DFT results

r2SCAN run on rock-salt RbCl (Fm-3m, cubic) finished: hole mass (harmonic mean over directions) = 1.802 m_e
LAK run on AgAuI2 (I4/mcm, tetragonal), same cell size and shape as AgTlI2 finished: density of states within about 0.2 eV of the Fermi level = 0.770 states/eV per atom
PBE run on Pt (Fm-3m, cubic), biaxially strained by +3% in the (001) plane finished: theoretical band gap = 0.00 eV [expt.: unstrained Pt (Fm-3m): band gap = 0 eV (a metal, no gap)]
rSCAN run on ZnSe (Fm-3m) (remark: doubtful) finished: density of states within about 0.2 eV of the Fermi level = 0.184 states/eV per atom
PET-OMAD-S (machine-learned potential) run on scheelite-type CaWO4 finished: volume = 12.8 Å³ per atom [expt.: volume = 13.03 Å³/atom (diffraction)]
r2SCAN run on TiSiO4 (I-4, tetragonal), same cell size and shape as GeSiO4 (remark: doubtful) finished: mean electron mass = 4.00 electron masses
r2SCAN run on BaAl4 (I4/mmm, tetragonal) finished: resistivity from phonons at 300 K (in the basal plane) = 17.57 μΩ cm, resistivity from phonons at 300 K (along c) = 64.32 μΩ cm, electron-phonon coupling constant λ = 0.298, electrons' mean free path at 300 K = 11.70 nm
PBEsol run on B2 CoAl, -2% uniaxial strain parallel to [001] finished: theoretical band gap = 0.00 eV [expt.: unstrained CoAl (Pm-3m): band gap = 0 eV (metallic, no gap)]
r2SCAN run on AlBP2 (P-4m2, tetragonal), at a pressure of 5 GPa finished: theoretical smallest direct gap = 0.954 eV
LDA run on Sc4AgRh3 (Im-3m) finished: density of states within about 0.4 eV of the Fermi level = 0.598 states/eV per atom, energy of mixing from ScRh and ScAg in the Pm-3m structure = 43.57 meV/atom
PBEsol run on Ti2Cd (I4/mmm, tetragonal) finished: density of states within about 0.2 eV of the Fermi level = 0.659 states/eV per atom, Drude plasma energy (mean over directions) = 3.373 eV, Drude plasma energy (in the basal plane) = 3.445 eV, Drude plasma energy (along c) = 3.222 eV, resistivity times mean free path, ρλ (mean over directions) = 16.31 10⁻¹⁶ Ω m², resistivity times mean free path, ρλ (in the basal plane) = 14.10 10⁻¹⁶ Ω m²
MACE-MPA-0 (machine-learned potential) run on NaNGeO (R3m, rhombohedral) (remark: doubtful: the cell is unstable against strain in DFT) finished: bulk modulus = 20 GPa